Simulation summary

Formula, Symmetry, Theory, Remark, Result, lab value
In2GeS, "I-42d, no. 122", hybrid DFT (HSE06), -, calculated direct band gap 0.62 eV; calculated band-gap energy (incl. SOC) 0.60 eV, -
ordered CuGa0.5Al0.5SeS, "C2, no. 5", B3LYP, -, calculated direct band gap 2.28 eV; calculated band-gap energy (incl. SOC) 2.26 eV; crystallographic density D_x 4.34 g/cc; formation energy with respect to competing phases 33 meV per atom, -
ordered Mg0.5Cd0.5Se0.5S0.5, "Pna2_1, no. 33", hybrid DFT (HSE06), -, calculated direct band gap 2.89 eV, -
Ag2GeTe2Se, Cmc21, hybrid DFT (HSE06), -, calculated direct band gap 0.71 eV, -
TaTiCrO6, "P4_2nm, no. 102", hybrid DFT (HSE06), -, calculated direct band gap 3.62 eV, -
AuCsCl4, "C2/c, no. 15", hybrid DFT (HSE06), -, calculated direct band gap 3.06 eV, -
Ag2CdSnSe2S2, C2, HSE06+D3, -, calculated direct band gap 1.09 eV; crystallographic density D_x 5.52 g/cc; formation energy with respect to competing phases 24 meV per atom, -
skutterudite IrP3, Im-3, hybrid DFT (HSE06), -, calculated direct band gap 1.07 eV, -
tetragonal scheelite VBiO4, -, hybrid DFT (HSE06), -, calculated direct band gap 3.37 eV, -
HoKO2, "R-3m, no. 166", hybrid DFT (HSE06), 4f levels left out, calculated direct band gap 5.79 eV, -
InMgCuTe3, "C222_1, no. 20", hybrid DFT (HSE06), -, calculated direct band gap 1.51 eV, -
MnCa3O4, "C2/m, no. 12", hybrid DFT (HSE06), -, calculated direct band gap 4.38 eV, -
Sc2Ge2O7, Fd-3m, hybrid DFT (HSE06), -, calculated direct band gap 5.71 eV; calculated band-gap energy (incl. SOC) 5.60 eV, -
pyrochlore V2Lu2O7, -, hybrid DFT (HSE06), -, calculated direct band gap 2.47 eV, -
ringwoodite (Mg2SiO4), -, hybrid DFT (HSE06), -, calculated direct band gap 7.04 eV, "Mg2SiO4 (forsterite, Pnma): band gap 8.4 eV (single crystal)"
K2C2O4, "Pbam, no. 55", hybrid DFT (HSE06), -, calculated direct band gap 4.43 eV, -
Bi2Te3, R-3m, HSE06+D3, -, calculated direct band gap 0.63 eV; calculated band-gap energy (incl. SOC) 0.17 eV; crystallographic density D_x 8.21 g/cc; formation energy with respect to competing phases -64 meV per atom, "smallest direct gap 0.18 eV, band gap 0.15 eV (0 K), density 7.86 g/cm³ (trigonal)"
In3AuO6, "P-1, no. 2", hybrid DFT (HSE06), -, calculated direct band gap 2.94 eV, -
Sn2Bi2Te5, "P-3m1, no. 164", HSE06+D3, -, calculated direct band gap 0.48 eV; crystallographic density D_x 7.59 g/cc; formation energy with respect to competing phases 0 meV per atom, -
defect chalcopyrite CdAl2Se4, I-4, r2SCAN+rVV10, -, calculated direct band gap 2.68 eV, "band gap 3.07 eV (single crystal, 85 K, transmittance and reflectance)"
AlScO3, "P6_3cm, no. 185", hybrid DFT (HSE06), -, calculated direct band gap 6.34 eV; crystallographic density D_x 3.90 g/cc; formation energy with respect to competing phases 15 meV per atom, "AlScO3 (perovskite, Pnma): density 4.28 g/cm³"
Hg3SeS2, C2, hybrid DFT (HSE06), -, calculated direct band gap 2.39 eV; crystallographic density D_x 7.35 g/cc; formation energy with respect to competing phases 14 meV per atom, -
ZnCuAgGeTe4, "I-4, no. 82", hybrid DFT (HSE06), -, calculated direct band gap 0.35 eV; calculated band-gap energy (incl. SOC) 0.10 eV, -
NdLaTe3, "Pnma, no. 62", hybrid DFT (HSE06), 4f levels left out, calculated direct band gap 0.62 eV, -
Ba2SrUO6, R-3, hybrid DFT (HSE06), -, calculated direct band gap 4.21 eV, -
BeZn3Se4, "P-43m, no. 215", hybrid DFT (HSE06), -, calculated direct band gap 2.93 eV; crystallographic density D_x 5.03 g/cc; formation energy with respect to competing phases 21 meV per atom, -
wolframite-type WMgO4, -, r2SCANh, -, calculated direct band gap 4.77 eV; crystallographic density D_x 6.95 g/cc; formation energy with respect to competing phases -101 meV per atom, "band gap 4.06 eV (wolframite, monoclinic), density 6.89 g/cm³"
IrRuBiBa3O9, "Cc, no. 9", hybrid DFT (HSE06), -, calculated direct band gap 1.51 eV, -
Rb2As3, "Fmmm, no. 69", hybrid DFT (HSE06), -, calculated direct band gap 0.96 eV; calculated band-gap energy (incl. SOC) 0.95 eV; crystallographic density D_x 3.60 g/cc, -
lutetium aluminum garnet (Al5Lu3O12), -, hybrid DFT (HSE06), -, calculated direct band gap 6.66 eV, band gap 7.0 eV (garnet)
Ga2BeO4, "Pnma, no. 62", r2SCAN+U, -, calculated direct band gap 4.30 eV, -
Bi2SrSe4, "R-3m, no. 166", hybrid DFT (HSE06), -, calculated direct band gap 1.10 eV, -